First-principles data

Within r²SCAN, trigonal Te in P3$_1$21 (+2% biaxial strain in the (0001) plane, other dimensions held) is found to have a CBM effective mass of 0.13 m_0. Experiment gives unstrained Te (P3121) an electron mass of 0.08 m_e.
Within r²SCAN, ScCu in Pm-3m (on the lattice of ScAg) is found to have a second-order elastic constant C$_{44}$ of 31.20 GPa, a Hill-averaged Poisson ratio of 0.212, a polycrystalline longitudinal elastic wave velocity v$_l$ of 4.351 km/s, a v$_t$ (polycrystal) of 2.631 km/s and an elastic-constant Debye temperature T$_D$ of 318.9 K.
WReS$_3$Te in P3m1 was studied in PBE+D3(BJ), where its average volume per atom equals 19 Å^3/atom.
Within GFN1-xTB (tight binding), Ge7Si3 in R3m (-0.8% biaxial strain in the (10-10) plane) is found to have a strain energy E$_s$ of 1.328 meV atom⁻¹ and a mean biaxial stress (tension positive) of -1.129 GPa.
ZrCl$_4$ in P2/c (at 4 GPa) was studied in r²SCAN+D3(BJ), where its longest Zr bond length in the first coordination shell equals 2.632 Å and its relative change in volume ΔV/V$_0$ equals -14.92 %.
Within GGA-PBEsol, Co$_9$Cu$_5$ in P3m1 (-2.4% biaxial strain in the (0001) plane) is found to have a strain perpendicular to the (0001) plane of 1.566 %.
Within r²SCAN, CuAl$_2$ in I4/mmm (-1.2% biaxial strain in the (001) plane) is found to have a strain perpendicular to the (001) plane of 0.883 %.
Within GGA-PBEsol, K$_2$N$_2$O$_3$S$_3$ in Pm (remark: doubtful) is found to have a CBM effective mass of 1.12 m_0.
ordered Ga$_{1.5}$Al$_{0.5}$O$_3$ in Cm (+1% uniaxial strain along [010]) was studied in PET-MAD-S 1.6+D3(BJ) (machine-learned potential), where its average volume per atom equals 10 Å^3/atom.
Within GGA-PBE, a sheet of SnSSe (remark: doubtful) is found to have an ionization potential (IP) of 6.4 eV.
Fe$_3$CoNi$_2$ in C2/m (+3% biaxial strain in the (001) plane) was studied in GGA-PBE, where its theoretical band gap equals 0.0 eV.
RuCoSnAl in P4mm (+2% biaxial strain in the (001) plane, other dimensions held) was studied in r²SCAN, where its theoretical band gap equals 0.0 eV.
Within GGA-PBE, B1 PbS is found to have an average volume per atom of 27 Å^3/atom. In experiments on it, the volume is 25.91 Å³/atom (150 K, diffraction).
Within GGA-PBEsol, Mn5FeSn2 in Amm2 (-1% uniaxial strain along [010]) is found to have an a-axis lattice constant of 4.228 Å, a lattice parameter b of 5.315 Å, a unit cell dimension c of 9.325 Å, a crystal density of 9.002 g/cm³, an average nearest-neighbor distance of 2.474 Å and a d$_{min}$(Sn–first shell) of 2.662 Å.
Within GGA-PBE, Ca$_4$PBiO in I4mm (+1% biaxial strain in the (100) plane, other dimensions held) is found to have a lowest Γ-point phonon frequency excluding acoustic modes (imaginary reported as negative) of 74.88 cm⁻¹.
Within revPBE, Zr$_3$SiO$_8$ in R-3m is found to have an average volume per atom of 11 Å^3/atom.
Within CHGNet 0.3.0+D3(BJ) (machine-learned potential), SnHf$_3$O$_8$ in P3m1 (+1.5% biaxial strain in the (0001) plane) is found to have a strain energy E$_s$ of 2.475 meV atom⁻¹ and a mean biaxial stress (tension positive) of 0.844 GPa.
WMoSe2Te2 in P3m1 was studied in HSE06, where its theoretical band gap equals 1.0 eV.
Within LAK, Pb$_3$HgSe$_4$ in R-3m (remark: doubtful: it includes the strain energy of another functional's geometry) is found to have an E$_f$ of -0.5 eV per atom.
ordered In$_{0.125}$Ga$_{0.875}$P$_{0.125}$As$_{0.875}$ in Cm (+2% biaxial strain in the (001) plane) was studied in MACE-MPA-0+D3(BJ) (machine-learned potential), where its strain energy E$_s$ equals 6.900 meV atom⁻¹ and its mean biaxial stress (tension positive) equals 2.308 GPa.
Within GGA-PBE, SrPbNb$_2$O$_6$ in I-42m is found to have an average volume per atom of 13 Å^3/atom.
MgCr$_2$Se$_4$ in Fd-3m was studied in PW91, where its largest local magnetic moment (spin contribution) equals 3.051 μ_B.
Within GGA-PBE, RuNbO$_4$ in Cmmm (+1.2% biaxial strain in the (001) plane) is found to have an average volume per atom of 12 Å^3/atom.
Ca$_7$La in P-6m2 (-3% biaxial strain in the (0001) plane, other dimensions held) was studied in GGA-PBEsol, where its DOS within ~0.2 eV of E$_F$ equals 1.438 states/eV per atom, its strain energy E$_s$ equals 13.47 meV atom⁻¹ and its mean biaxial stress (tension positive) equals -1.741 GPa.